Calculated properties

ilmenite-type CaSnO₃ by PBE -> effective mass of electrons 0.38 m_e
rhombohedral GeTiO₃ [No. 148], -2% isotropic strain within the (0001) plane by HSEsol -> computed lowest direct bandgap 2.468 eV
cubic SrF2 [Fm-3m], at 8 GPa by PBE -> ε(0) 6.2; vs expt.: SrF2 (fluorite, Fm-3m) at ambient pressure: static permittivity 6.5 (298 K)
hcp Ir [No. 194] by MACE-MPA-0 (machine-learned potential) -> volume 14.4 Å³ per atom; vs expt.: Ir (Fm-3m): volume 14.15 Å³/atom (diffraction)
orthorhombic Au-Cd-Ga compound AuCdGa₄ [No. 31] by LDA -> computed bandgap energy 0.00 eV
HgS [Cmc21] by LAK (remark: doubtful: so small a gap may close between the k-points) -> computed bandgap energy 0.04 eV; vs expt.: HgS (trigonal): band gap 2.0 eV (approximate value)
monoclinic NiPTe₃ [No. 12] by PBE -> average DOS within approximately ±0.2 eV of the Fermi level 0.642 states/eV per atom
wurtzite MgO [P63mc], +5.4% shear strain between [1-100] and [0001] by SevenNet-0 (machine-learned potential) -> E_strain 5.446 meV/atom, shearing stress (τ) 2.635 GPa
rhombohedral TiSn₃S₈ (titanium tin sulfide) [No. 166] by PBEsol -> effective mass of electrons 0.64 m_e
trigonal InGa₄AlN₆ (indium gallium aluminum nitride) [No. 156] by GFN1-xTB (tight binding) -> modulus of rigidity (Hill average) 46.50 GPa, Young's modulus E in the Hill approximation 119.8 GPa, elastic constant C11 161.4 GPa, elastic constant C12 63.49 GPa, elastic constant C13 52.55 GPa, elastic constant C33 191.5 GPa
TiCo2Al [P4/mmm], -4.5% uniaxial strain along [001], other dimensions held by RPBE -> average DOS within approximately ±0.2 eV of the Fermi level 0.440 states/eV per atom, ⟨vF⟩ 3.245 10⁵ m/s, near-EF spin polarization 41.86 %, maximum local spin moment 0.533 μB; vs expt.: unstrained TiCo2Al (Fm-3m): ordered moment 0.35 μB (for Co)
orthorhombic Ti₃Cu₃Ga₂B (titanium copper gallium boride) [No. 38] by PET-OMat-S (machine-learned potential) -> lowest optical phonon frequency at Γ (imaginary shown as negative) 54.52 cm-1
orthorhombic TiCrO₄ (titanium chromium oxide) [No. 31], shear strain of +2.25% between the [010] and [001] directions by HSE06 -> magnetization M 0.33 μB per atom
orthorhombic V₂PbGe (vanadium lead germanide) [No. 47] by r2SCAN -> average DOS within approximately ±0.2 eV of the Fermi level 0.836 states/eV per atom, ⟨vF⟩ 3.614 10⁵ m/s
spinel CuRh₂S₄ by PBE -> theoretical density 5.447 g cm⁻³, mean nearest-neighbor separation 2.329 Å, mean Rh-site bond distance (CN = 6) 2.383 Å; vs expt.: density 5.48 g/cm³ (cuprorhodisite)
orthorhombic Mn-Fe-Ni compound MnFeNi₂ [No. 47], +1% isotropic strain within the (100) plane by PBE -> maximum first-shell Mn–neighbour separation r_max 2.654 Å, strain along the (100) plane normal -0.701 %